DFT results

1. β-GaS (P63/mmc): B3LYP (remark: it relaxed far from the starting structure) ε(0) 5.5 [experiment: static permittivity = 8.63 (average over crystal directions)]
2. calcite-type iron(III) borate (No. 167): DFT-PBEsol (remark: the highest polar mode's) zone-center TO phonon frequency 1173 1/cm
3. scheelite-type lutetium lithium fluoride: RPBE heat of formation -3.57 eV/atom
4. cotunnite (plumbous chloride) (No. 62): rev-vdW-DF2 lattice constant a 7.599 Å, lattice parameter b 4.536 Å, lattice parameter c 9.115 Å [experiment: a = 7.608, b = 4.525, c = 9.03 Å (on the paper's own axes)]
5. rock-salt lead monoselenide (No. 225): vdW-DF2 lattice constant a 6.411 Å [experiment: a = 6.124 Å (halite, 298 K)]
6. orthorhombic SiSe2 (Ibam), on the r2SCAN+rVV10 structure: CAM-B3LYP calculated band gap Eg 5.43 eV [experiment: SiSe2 (phase not stated): band gap = 2.4 eV]
7. CuF (F-43m): MS2 heat of formation -0.59 eV/atom
8. thorium(IV) oxide (No. 225), based on the r2SCAN crystal structure: DD-RSH-CAM with spin-orbit coupling calculated direct gap Eg^dir 7.36 eV [experiment: band gap = 5.75 eV]
9. zinc-blende aluminium arsenide (No. 216): optB88-vdW vL 5.84 km/s, transverse acoustic velocity 3.38 km/s, Debye temperature (ΘD) 388 K [experiment: longitudinal speed of sound = 5.7 km/s (approximate, derived from GaAs/AlAs superlattice line frequencies with elastic model, along growth axis, Raman folded acoustic phonons), Debye temperature = 417 K (sphalerite)]
10. calcium boride (No. 221): r2SCAN+D3 aggregate shear modulus 93.8 GPa, E (polycrystalline average) 235 GPa, ν (polycrystalline) 0.252, single-crystal elastic constant C11 463 GPa, single-crystal elastic constant C12 5.5 GPa, single-crystal elastic constant C13 5.5 GPa [experiment: Young's modulus = 451 GPa (CaB6 type)]
11. cesium vanadium trioxide (No. 57): DFT-HSE06 (remark: it relaxed far from the starting structure) heat of formation -2.43 eV/atom
12. Cu3CdTi4O12 (No. 204): revPBE Cu spin magnetic moment ms 0.56 μB
13. orthorhombic palladium disulfide: PBE0 lattice constant a 5.435 Å, lattice parameter b 5.527 Å, lattice parameter c 8.741 Å [experiment: a = 5.46, b = 5.541, c = 7.531 Å (powder, on the paper's own axes)]
14. zero-dimensional perovskite Cs4PbBr6 (R-3c): revPBE+D3 (remark: the highest of several in any direction) ωLO(Γ) 124 1/cm
15. FeB-type YPt: DFT-PBEsol volume 21.4 Å^3/atom
16. YbCd6 (No. 197): r2SCAN+rVV10 heat of formation -0.23 eV/atom